Computed values

tetragonal silicon disulfide [I$\bar{4}$2d, tetragonal] (shear strain of +1.12% between the [110] and [001] directions) was studied in r2SCAN (remark: without LO-TO splitting), where its highest zone-center phonon frequency equals 546 cm-1. When unstrained SiS2 (bulk chain structure of edge-sharing tetrahedra, Ibam) is measured, the highest zone-centre phonon is 630 cm⁻¹ (Raman).

Within r2SCAN, trigonal Ru$_2$SrO$_6$ [P$\bar{3}$1m, trigonal] (+1.6% biaxial strain in (10$\bar{1}$0), no Poisson relaxation) is found to have a mean distance to the nearest neighbour of 2.005 Å, a shortest distance from O to its first shell of neighbours of 1.933 Å and a longest distance from O to its first shell of neighbours of 1.942 Å.

monoclinic Au$_2$ThRb$_2$Te$_4$ [C2/m, monoclinic] was studied in PBEsol (remark: doubtful), where its static dielectric constant equals 13.4.

rhombohedral Zn$_4$BeS$_4$Te [R3m, rhombohedral] was studied in PET-MAD-S 1.6 (machine-learned potential) (remark: without LO-TO splitting), where its highest zone-center phonon frequency equals 610 cm-1.

Within MACE-MPA-0 (machine-learned potential), orthorhombic GaAuV$_4$ [Cmmm, orthorhombic] is found to have a lowest optical phonon at the zone centre (negative if imaginary) of 44.09 cm⁻¹.

Within PBEsol, Cd4SeSPo2 [I-4] is found to have a transverse speed of sound in a polycrystal of 1.421 km/s and an elastic Debye temperature of 151.2 K.

hexagonal CaCsCO$_3$F [P$\bar{6}$m2, hexagonal] was studied in HSE06, where its density equals 3.646 g/cm³, its mean distance to the nearest neighbour equals 1.843 Å, its lattice constant a equals 5.255 Å, its lattice constant c equals 4.799 Å and its mean distance from the Cs site to its 9 nearest neighbours equals 2.992 Å.

tetragonal gallium arsenate [I4$_1$/amd, tetragonal] was studied in PBEsol+D3, where its volume equals 10.6 Å³/atom. In experiments on GaAsO4 (P3121), the volume is 13.63 Å³/atom (293 K, diffraction).

NaKSeO4 [I-4] was studied in HSE06, where its formation energy equals -1.42 eV/atom.

orthorhombic TiNbTaN$_3$ [Amm2, orthorhombic] (at the lattice parameters of TaNbVN$_3$) was studied in PBEsol, where its electron-phonon coupling constant λ equals 0.258 and its electrons' mean free path at 300 K equals 6.812 nm. When unstrained TiNbTaN3 (alloy, Fm-3m) is measured, the electron–phonon coupling constant is 0.61 (by McMillan's formula, McMillan formula from Tc and calorimetric Debye temperature).

AgGaO2 [I-42d] (+1.2% uniaxial strain along [110]) was studied in SevenNet-0 (machine-learned potential), where its energy relative to the unstrained cell equals 0.430 meV/atom and its uniaxial stress, positive in tension equals 0.814 GPa.

ThCr2Si2-type Rh$_2$BaAs$_2$ was studied in r2SCAN, where its volume equals 21.4 Å³/atom.